| compound | symmetry | system | theory | remark | result | measured |
|---|---|---|---|---|---|---|
| Pb2Cd2S3Te | Pm | - | optB88-vdW | - | volume 30.4 Å³ per atom | - |
| B20 RuSi | - | +1% uniaxial strain along [110], other dimensions held | HSE | - | theoretical smallest direct gap 0.866 eV; energy relative to the unstrained cell 1.712 meV/atom; uniaxial stress, positive in tension 4.216 GPa | unstrained RuSi (P213): band gap 0.26 eV (electrical transport) |
| zinc-blende LuN | - | - | PET-MAD-S 1.6 (machine-learned potential) | - | volume 16.4 Å³ per atom | LuN (Fm-3m): volume 13.53 Å³/atom (diffraction) |
| AgAl6Au3Sr2 | P-6m2 | - | PET-OMAD-S (machine-learned potential) | - | formation energy -0.48 eV per atom | - |
| CuPt4 | I4/m | -0.8% biaxial strain in the (001) plane | PET-MAD-S 1.6 (machine-learned potential) | without LO-TO splitting | highest zone-center phonon frequency 182 cm⁻¹ | - |
| CHfNV | I-4m2 | - | MACE-MPA-0 (machine-learned potential) | - | volume 10.7 Å³ per atom | - |
| CdLaZn4 | P4/mmm | - | SCAN | - | density of states within about 0.2 eV of the Fermi level 0.377 states/eV per atom | - |
| Ag2GeIn2O6 | C2/m | - | MACE-MPA-0+D3(BJ) (machine-learned potential) | - | volume 15.1 Å³ per atom | - |
| CuMgRbSe2 | Cmme | - | GGA-PBEsol | - | elastic Debye temperature 172.1 K | - |
| Ba3Br5Cl | Amm2 | - | HSE | - | theoretical band gap 4.91 eV | - |
| Sr4ZrPb3O12 | P-1 | -1.6% biaxial strain in the (010) plane | GGA-PBEsol | - | volume 14.1 Å³ per atom | - |
| CdNi4Sc | F-43m | -1% uniaxial strain along [001] | GGA-PBEsol | - | density of states within about 0.2 eV of the Fermi level 0.684 states/eV per atom; energy relative to the unstrained cell 0.709 meV/atom; uniaxial stress, positive in tension -1.753 GPa | - |